## HfGeO4 in P-4m2
MACE-MPA-0 (machine-learned potential) results
minimum optical phonon frequency ω_min at the Γ point (imaginary modes negative): 37.35 cm-1

## Ti2Nb3N5 in R-3m, +1% biaxial strain in the (11-20) plane
DFT-PBE results
unit-cell parameter a: 3.079 Å
length of lattice vector c: 38.50 Å
ρ_calc: 7.069 g/cm³
nearest-neighbor distance averaged over all atoms: 2.160 Å
d_min(N–first shell): 2.117 Å
d_max from N to its first coordination shell: 2.236 Å

## Cr3Fe3GaBi in Pm, -4.5% uniaxial strain along [100], other dimensions held
DFT-PBEsol results
nearest-neighbor distance averaged over all atoms: 2.442 Å
d_min(Fe–first shell): 2.336 Å
d_max from Fe to its first coordination shell: 2.985 Å

## Ta3HfC2 in P63/mmc
MACE-MPA-0 (machine-learned potential) results
bulk modulus B: 250 GPa

## MnFe2Ni9 in P4/mmm, -1.5% biaxial strain in the (110) plane
revPBE results
total magnetic moment per atom: 1.19 μB/atom

## ordered W0.5Mo0.5Te2, 2D sheet
PET-MAD-S 1.6 (machine-learned potential) results
formation energy per atom: -0.19 eV/atom

## ZnHgS2 in P-4m2
PET-MAD-S 1.6+D3(BJ) (machine-learned potential) results
modulus of rigidity (Hill average): 19.64 GPa
VRH Young's modulus: 53.69 GPa
elastic stiffness coefficient c11: 101.0 GPa
elastic stiffness coefficient c12: 38.41 GPa
elastic stiffness coefficient c13: 60.00 GPa
elastic stiffness coefficient c33: 87.78 GPa

## In in I4/mmm
PW91 results
volume per atom: 27.5 Å^3/atom
measured: volume 26.02 Å³/atom (diffraction)